Computed values

Task: estimate the HSE06 hybrid DFT result for tetragonal BaLa2Se4 (I-42d, no. 122).
Answer: calculated smallest direct band-gap energy Eg,dir 2.61 eV, density ρ 6.09 g/cm^3 and ΔE vs. competing phases 12 meV per atom

Task: estimate the r2SCAN meta-GGA result for rhombohedral LaLiSn3Te5 (R3m, no. 160).
Answer: calculated smallest direct band-gap energy Eg,dir 1.05 eV

Q: What does HSE06 hybrid DFT give for rhombohedral CsScTe2 (R-3m, no. 166)?
A: The calculated smallest direct band-gap energy Eg,dir is 2.15 eV.

Q: What does HSE06 hybrid DFT give for rhombohedral B6GaO18ScSr6 (R-3, no. 148)?
A: The calculated smallest direct band-gap energy Eg,dir is 6.83 eV.

Task: estimate the HSEsol result for Cs2I3O8(IO3) (P21).
Answer: calculated smallest direct band-gap energy Eg,dir 4.30 eV, calculated E_gap with SO coupling 4.22 eV, density ρ 5.09 g/cm^3 and ΔE vs. competing phases -22 meV per atom

Q: What does HSE06 hybrid DFT give for Rb3Bi2As5 (P41)?
A: The calculated smallest direct band-gap energy Eg,dir is 1.67 eV.

Task: estimate the HSE06 hybrid DFT result for tetragonal MgTa2O6 (magnesium tantalate) (P42/mnm, no. 136).
Answer: calculated smallest direct band-gap energy Eg,dir 4.51 eV
In experiments on MgTa2O6 (P42/mnm), the band gap is 4.28 eV (absorption edge in optical transmission).

Task: estimate the HSE06 hybrid DFT result for tetragonal Be2GeP4Sn (I-4, no. 82).
Answer: calculated smallest direct band-gap energy Eg,dir 1.85 eV

Task: estimate the HSE06 hybrid DFT result for orthorhombic AlLaN2 (Pbca, no. 61).
Answer: calculated smallest direct band-gap energy Eg,dir 3.17 eV, calculated E_gap with SO coupling 3.05 eV, density ρ 5.69 g/cm^3 and ΔE vs. competing phases 192 meV per atom

Task: estimate the HSE06 hybrid DFT result for tetragonal CaLi2O4Ti (I-42m, no. 121).
Answer: calculated smallest direct band-gap energy Eg,dir 6.40 eV, density ρ 3.07 g/cm^3 and ΔE vs. competing phases 15 meV per atom

Task: estimate the HSE06 hybrid DFT result for monoclinic Cu2GeS3TeZn (Cm, no. 8).
Answer: calculated smallest direct band-gap energy Eg,dir 1.22 eV, density ρ 4.87 g/cm^3 and ΔE vs. competing phases 45 meV per atom

Q: What does HSE06 hybrid DFT give for tetragonal BeI4Sr (I41/amd, no. 141)?
A: The calculated smallest direct band-gap energy Eg,dir is 4.69 eV and the calculated E_gap with SO coupling is 4.41 eV.

Q: What does HSE06 hybrid DFT give for trigonal Bi4NaNi4Sc5Te2 (P3m1, no. 156)?
A: The calculated smallest direct band-gap energy Eg,dir is 0.94 eV.

Task: estimate the r2SCAN+U+rVV10 result for rhombohedral F6MgMo (R-3, no. 148).
Answer: calculated smallest direct band-gap energy Eg,dir 2.03 eV and calculated E_gap with SO coupling 1.93 eV

Q: What does HSE06 hybrid DFT give for HfGeO4 (I41/amd)?
A: The calculated smallest direct band-gap energy Eg,dir is 6.26 eV.

Q: What does HSE06 hybrid DFT give for half-Heusler PbPdZr?
A: The calculated smallest direct band-gap energy Eg,dir is 1.39 eV.

Task: estimate the HSE06 hybrid DFT result for HgGa2SiP4 (I-4).
Answer: calculated smallest direct band-gap energy Eg,dir 1.75 eV, calculated E_gap with SO coupling 1.71 eV, density ρ 4.92 g/cm^3 and ΔE vs. competing phases 32 meV per atom

Q: What does HSE06 hybrid DFT give for rhombohedral CuGdO2 (R-3m, no. 166)?
A: The calculated smallest direct band-gap energy Eg,dir is 3.99 eV.

Task: estimate the HSE06 hybrid DFT result for TlAsO3 (P21/c).
Answer: calculated smallest direct band-gap energy Eg,dir 4.42 eV

Q: What does HSE06 hybrid DFT give for rhombohedral LuN2Y (R-3m, no. 166)?
A: The calculated smallest direct band-gap energy Eg,dir is 1.57 eV.

Q: What does HSE06 hybrid DFT give for hexagonal Ca2O11Pb3Si3 (P-6, no. 174)?
A: The calculated smallest direct band-gap energy Eg,dir is 4.18 eV and the calculated E_gap with SO coupling is 4.08 eV.

Q: What does HSE06 hybrid DFT give for monoclinic As2Cd3HgIn2S4 (Pm, no. 6)?
A: The calculated smallest direct band-gap energy Eg,dir is 0.70 eV, the calculated E_gap with SO coupling is 0.69 eV, the density ρ is 5.44 g/cm^3 and the ΔE vs. competing phases is 20 meV per atom.

Task: estimate the HSE06 hybrid DFT result for tetragonal CuGaGeTe4 (I-4, no. 82).
Answer: calculated smallest direct band-gap energy Eg,dir 1.37 eV and density ρ 5.73 g/cm^3

Q: What does HSE06 hybrid DFT give for tetragonal HfMg4N4 (I-4, no. 82)?
A: The calculated smallest direct band-gap energy Eg,dir is 2.64 eV.

Q: What does HSE06 hybrid DFT give for orthorhombic Ca2Ta2O7 (calcium pyrotantalate) (Imma, no. 74)?
A: The calculated smallest direct band-gap energy Eg,dir is 5.11 eV, the density ρ is 6.45 g/cm^3 and the ΔE vs. competing phases is 16 meV per atom.

Q: What does HSE06 hybrid DFT give for monoclinic O29Sc6Si10 (C2, no. 5)?
A: The calculated smallest direct band-gap energy Eg,dir is 6.69 eV.

Q: What does HSE06 hybrid DFT give for tetragonal Be2La3N11P4 (P4bm, no. 100)?
A: The calculated smallest direct band-gap energy Eg,dir is 3.93 eV.

Q: What does HSE06 hybrid DFT give for CsMg3GeBi (P4/nmm)?
A: The calculated smallest direct band-gap energy Eg,dir is 0.87 eV, the calculated E_gap with SO coupling is 0.49 eV, the density ρ is 4.53 g/cm^3 and the ΔE vs. competing phases is 36 meV per atom.

Task: estimate the HSE06 hybrid DFT result for trigonal RuBr2 (ruthenium(II) bromide) (P-3m1, no. 164).
Answer: calculated smallest direct band-gap energy Eg,dir 2.47 eV

Task: estimate the HSE06 hybrid DFT result for tetragonal ordered Cd0.5Zn0.5O (I-42d, no. 122).
Answer: calculated smallest direct band-gap energy Eg,dir 1.48 eV, density ρ 6.25 g/cm^3 and ΔE vs. competing phases 30 meV per atom

Q: What does HSE06 hybrid DFT give for larnite (dicalcium silicate)?
A: The calculated smallest direct band-gap energy Eg,dir is 6.65 eV.

Q: What does r2SCAN+rVV10 give for rhombohedral I2MgSb2 (R-3m, no. 166)?
A: The calculated smallest direct band-gap energy Eg,dir is 1.75 eV.